DFT results

Compound	Symmetry	Functional	Result	observed
Ge₂P₂S₆	C2/m	DD-RSH-CAM with spin-orbit coupling	calculated bandgap energy 1.79 eV	-
InAlTe₂ (indium aluminum telluride)	I4/mcm	hybrid DFT (HSE06)	calculated minimum vertical gap between the valence and conduction bands 0.26 eV	-
Al(CN₂)F	Pmmm	hybrid DFT (HSE06)	formation energy from the elements -1.28 eV atom⁻¹	-
Ni₂Po₂Br	R3̄m	DFT (r2SCAN)	ω_p,min over all directions 1.21 eV; ħω_p (largest principal component) 3.88 eV; rms electron velocity at the Fermi level 4.67 10⁵ m/s; bulk resistivity times mean free path, ρ_0λ 22.3 10⁻¹⁶ Ω m²; ρλ along the best axis 15.7 10⁻¹⁶ Ω m²; ρ_0λ along the worst transport axis 143.2 10⁻¹⁶ Ω m²	-
Li3MgTeCl3	R3m	r2SCAN+rVV10	V/N 23.9 Å³ per atom	-
matlockite-type bismuthyl bromide	-	hybrid DFT (HSE06)	V/N 23.3 Å³ per atom	volume = 20.64 Å³/atom (diffraction)
Th₃Sb (thorium antimonide)	I4̄	DFT (r2SCAN)	signed spin polarisation of the current (majority +, minority −) 0.0 %; ω_p,min over all directions 1.55 eV; ħω_p (largest principal component) 1.67 eV; bulk resistivity times mean free path, ρ_0λ 33.8 10⁻¹⁶ Ω m²; ρλ along the best axis 32.1 10⁻¹⁶ Ω m²; ρ_0λ along the worst transport axis 37.7 10⁻¹⁶ Ω m²	-
Fe-Pt-Al compound Fe₃Pt₂Al	Cmmm	r2SCAN+rVV10	formation energy from the elements -0.40 eV atom⁻¹	-
KAg₂SbS₄	I4̄2m	DFT (r2SCAN)	formation energy from the elements -0.49 eV atom⁻¹	-
CaGeN₂	I4̄2d	hybrid DFT (HSE06)	V/N 13.2 Å³ per atom	-
Mo₂BTeSe₄	P3m1	r2SCAN+D4	formation energy from the elements -0.51 eV atom⁻¹	-
caesium sulphide	P6₃/mmc	r2SCAN+rVV10	formation energy from the elements -1.24 eV atom⁻¹	Cs2S (Pnma): formation enthalpy = -360 kJ/mol (298 K)